AlTiO3 (space group Pm-3m), at 4 GPa | PBEsol | lattice constant a: 3.793 Å | mass density: 3.738 g/cm3 | average nearest-neighbor distance ⟨d_NN⟩: 2.054 Å | mean distance d_avg of the 12 nearest atoms from the Al site: 2.682 Å
ordered Ta0.5Nb0.5C (space group No. 59) | r2SCAN (remark: doubtful) | electronic density of states near the Fermi level (within about 0.2 eV): 0.315 states/eV per atom
Mo3Se5S, freestanding sheet | PBE (remark: doubtful) | electron affinity χ: 4.0 eV
GdAgOSe (space group No. 109) | MACE-MPA-0+D3(BJ) (machine-learned potential) | formation energy: -1.6 eV per atom
Cu2WS2Se2 (space group Fmm2), at 2 GPa | PBE+D3(BJ) | longest Se bond length in the first coordination shell: 2.414 Å | relative volume change: -5.657 %
MgPbPt6O8 (space group No. 200) | LDA (remark: doubtful: it includes the strain energy of another functional's geometry) | formation energy: -0.9 eV per atom
FeI2O6 (space group P21) | r2SCAN | magnetic moment: 0.0 μB/atom
InAgSe (space group No. 123), cell parameters taken from InNaSe | WC (remark: doubtful) | electronic density of states near the Fermi level (within about 0.2 eV): 0.365 states/eV per atom | average Fermi velocity: 6.152 10⁵ m/s
YScGa2O6 (space group No. 164), ε_biax = +3% in the (10-10) plane | PBEsol | directionally averaged hole effective mass (harmonic mean): 1.181 m0 | E(ε) − E(0): 16.30 meV atom⁻¹ | average in-plane stress (tensile positive): 7.542 GPa
rock salt CsF | optB86b-vdW | theoretical E_g^dir: 5.711 eV
PbI2, freestanding sheet, -1% in-plane biaxial strain | TPSS | lowest optical phonon frequency at Γ (imaginary shown as negative): 59.68 cm^-1
B2SbN (space group No. 115) | PBEsol (remark: without LO-TO splitting) | maximum zone-center phonon frequency (no LO-TO splitting): 798 cm^-1
Sb4S3SeTe2, freestanding sheet, uniaxial strain ε_xx = +2%, x ∥ shortest lattice vector | PET-OMat-S (machine-learned potential) (remark: without LO-TO splitting) | maximum zone-center phonon frequency (no LO-TO splitting): 243 cm^-1
ordered In0.4Al0.6P (space group No. 44), ε_biax = -2% in the (100) plane | PET-OMAD-S+D3(BJ) (machine-learned potential) | E(ε) − E(0): 8.243 meV atom⁻¹ | average in-plane stress (tensile positive): -3.061 GPa
TiSiO4 (space group No. 5) | HSE03 | theoretical E_g^dir: 5.211 eV
Ru2Ni2SiGe3 (space group No. 6) | RPBE (remark: doubtful) | electronic density of states near the Fermi level (within about 0.2 eV): 0.204 states/eV per atom
YAlN2 (space group P3m1) | MACE-MPA-0 (machine-learned potential) | V/N: 12 Å^3/atom
HfTa4N5 (space group No. 139), 3 GPa | PBE | lattice constant a: 3.113 Å | mass density: 14.78 g/cm3 | average nearest-neighbor distance ⟨d_NN⟩: 2.194 Å | mean distance d_avg of the 6 nearest atoms from the Ta site: 2.238 Å
Cu2CdSiO4 (space group P-3m1), on the lattice of Cu2CdGeO4 | PBE+D3(BJ) | average nearest-neighbor distance ⟨d_NN⟩: 2.045 Å | mean distance d_avg of the 6 nearest atoms from the Si site: 1.955 Å
Pb2ZrSnO6 (space group No. 123) | PBE | C33: 270.3 GPa | C44: 69.66 GPa
In3GaTeSe3 (space group No. 156), 0.5 GPa | PBE+D3(BJ) | V/N: 29 Å^3/atom
Cu | r²SCAN+rVV10 | V/N: 11 Å^3/atom; vs experiment: volume 11.81 Å³/atom (diffraction)
TaNbSe5 (space group No. 63), 3 GPa | AM05 | electronic density of states near the Fermi level (within about 0.4 eV): 0.477 states/eV per atom
Li4ZrTiSi2O10 (space group No. 99), ε_biax = -1.2% in the (001) plane | HSE06 | theoretical band gap E_g: 5.2 eV
Ga3Al2N2Sb3 (space group Cm) | PET-OMat-S (machine-learned potential) | bulk modulus B_0: 71 GPa
ordered Sc0.5In0.5N (space group No. 123), +3% strain along [001], no Poisson relaxation | SevenNet-0 (machine-learned potential) | E(ε) − E(0): 9.426 meV atom⁻¹ | uniaxial stress (+ tensile, − compressive): 7.846 GPa
BiScO3 (space group No. 167) | MACE-MPA-0 (machine-learned potential) | formation energy: -2.4 eV per atom
PtSi (space group No. 221) | PBE (remark: doubtful: it includes the strain energy of another functional's geometry) | energy relative to the Pnma phase: 452.8 meV atom⁻¹
In2AlN3 (space group No. 36), ε_biax = -1.6% in the (100) plane | revPBE+D3(BJ) | directionally averaged hole effective mass (harmonic mean): 0.411 m0 | E(ε) − E(0): 5.538 meV atom⁻¹ | average in-plane stress (tensile positive): -3.993 GPa
YB6 (space group No. 221) | LDA | V/N: 9 Å^3/atom
NbS2 (space group No. 164) | PBE+D3(BJ) | electronic density of states near the Fermi level (within about 0.2 eV): 0.534 states/eV per atom | average Fermi velocity: 4.900 10⁵ m/s | arithmetic mean of the Voigt and Reuss shear moduli: 42.07 GPa | Hill-averaged Young's modulus: 100.1 GPa | C11: 177.9 GPa | C12: 33.49 GPa
TaW7 (space group No. 10) | GFN1-xTB (tight binding) | lowest optical phonon frequency at Γ (imaginary shown as negative): 76.43 cm^-1